Calculated properties

compound & symmetry & system & method & remark & result & experiment \\
\hline
CsKNaSb & No. 164 & -4.5% uniaxial deformation along [11-20], cell otherwise fixed & LDA & - & computed minimum vertical band gap 0.614 eV & - \\
PdIn & No. 191 & - & HSE & - & minimum optical phonon frequency ω_min at the Γ point (imaginary modes negative) 64.66 1/cm & - \\
Ti2ZnSn & No. 123 & - & r²SCAN & - & phonon-limited basal-plane resistivity at 300 K 33.13 μΩ-cm; phonon-limited resistivity along the c axis at 300 K 53.98 μΩ-cm; e-ph coupling constant 0.445; average distance an electron travels between collisions at 300 K 3.438 nm & - \\
CsRbTe2 & Pmc21 & +1% biaxial strain in the (001) plane & PET-OMat-S+D3(BJ) (machine-learned potential) & - & volume per atom 42 Å3/atom & - \\
BaO3 & No. 41 & under 10 GPa & r²SCAN & - & volume per atom 15 Å3/atom & - \\
B2AsP & R3m & 4 + 4 superlattice & r²SCAN & - & direction-averaged lattice contribution to the thermal conductivity at 300 K 298.7 W m-1 K-1; in-plane (⊥ c) lattice thermal conductivity at 300 K 400.3 W m-1 K-1; c-axis lattice thermal conductivity at 300 K 95.37 W m-1 K-1; κ_l,avg (300 K, no isotope scattering) 323.7 W m-1 K-1 & - \\
Sc3Zr & No. 123 & - & HSE & doubtful: it includes the strain energy of another functional's geometry & heat of formation 0.0 eV per atom & - \\
Sc4In2AlN7 & R3m & - & AM05 & - & computed minimum vertical band gap 1.629 eV & - \\
TiMnCoSn & No. 216 & (001) plane strained biaxially by -1.5% & PET-OMat-S (machine-learned potential) & - & E_strain 6.553 meV/atom; average in-plane normal stress (+ tensile, − compressive) -5.035 GPa & - \\
Pb3CdSnS5 & No. 160 & +1% [0001] uniaxial strain & RS-DDH & - & computed minimum vertical band gap 0.684 eV & - \\
MnNi5 & No. 65 & - & r²SCAN & - & volume per atom 11 Å3/atom & - \\
Ti4AlSiC2 & P-6m2 & - & GGA-PBEsol & - & compression modulus 159 GPa & - \\
ordered GeS0.5Te0.5 & No. 8 & (001) plane strained biaxially by +0.5% & r²SCAN & doubtful: it relaxed to a cell whose proportions differ from the given one's by over 8% & E_strain 0.193 meV/atom; average in-plane normal stress (+ tensile, − compressive) 0.246 GPa & - \\
NiPt5Cu4Ga2 & No. 12 & under 12 GPa & GGA-PBEsol & without LO-TO splitting & highest-frequency Γ mode without LO–TO splitting 272 1/cm & - \\
LaIrSiO & No. 129 & - & r²SCAN & - & heat of formation -2.0 eV per atom & - \\
Sc2AgGa & No. 225 & - & PET-MAD-S 1.6 (machine-learned potential) & - & volume per atom 19 Å3/atom & - \\
CaBi2O6 & No. 162 & (0001) biaxial strain, ε_∥ = +1%, ε_⊥ = 0 & r²SCAN & without LO-TO splitting & highest-frequency Γ mode without LO–TO splitting 567 1/cm & - \\
CoPd5GeSi2 & No. 38 & - & GGA-PBEsol & - & Debye temperature derived from elastic moduli 310.3 K & - \\
CsRbTeF6 & No. 143 & (0001) plane strained biaxially by -1% & r²SCAN+SOC & - & E_strain 0.499 meV/atom; average in-plane normal stress (+ tensile, − compressive) -0.428 GPa & - \\
Ti2CuAl3 & No. 166 & (11-20) plane strained biaxially by +1.5% & EAM (force field) & doubtful: it relaxed to a cell whose proportions differ from the given one's by over 8% & volume per atom 16 Å3/atom & - \\
ordered Ge0.25Si0.75 & No. 160 & - & MS-PBEl & - & computed band gap 0.9 eV & - \\
orthorhombic lanthanum scandate & - & +2.4% uniaxial deformation along [010], cell otherwise fixed & GGA-PBEsol & without LO-TO splitting & highest-frequency Γ mode without LO–TO splitting 641 1/cm & - \\
KLi2BP2 & No. 139 & - & HSE & - & computed minimum vertical band gap 2.271 eV & - \\
PbSi7C8 & No. 216 & - & r²SCAN & - & crystallographic density D_x 4.640 g cm⁻³; mean nearest-neighbour (NN) spacing 1.906 Å; lattice parameter a 8.945 Å; mean bond length between the Pb site and its 4 nearest neighbours 2.127 Å & - \\
CaCo2SiGa & No. 107 & - & HISS & - & N(E) within ~0.2 eV of E_F 0.245 states/eV per atom & - \\
BaRuIrAs2 & I-4m2 & - & PET-OMAD-S (machine-learned potential) & without LO-TO splitting & highest-frequency Γ mode without LO–TO splitting 262 1/cm & - \\
La2TaNb3Ru6 & No. 107 & - & GGA-PBEsol & - & polycrystalline shear wave velocity 2.339 km/s; Debye temperature derived from elastic moduli 300.5 K & - \\
hafnium monosilicide (HfSi) & No. 225 & - & GGA-PBEsol & - & volume per atom 19 Å3/atom & HfSi (Pnma): volume = 16.97 Å³/atom (diffraction) \\
fcc copper & - & - & HISS & - & N(E) within ~0.2 eV of E_F 0.209 states/eV per atom; avg. Fermi velocity v_F 15.56 10⁵ m/s & - \\
Ta2MoIr & No. 225 & - & PET-MAD-S 1.6 (machine-learned potential) & - & heat of formation -0.4 eV per atom & - \\
TaNbC & No. 8 & - & r²SCAN & - & computed band gap 0.0 eV & - \\
MoAl7 & No. 10 & - & BEEF-vdW & - & volume per atom 16 Å3/atom & - \\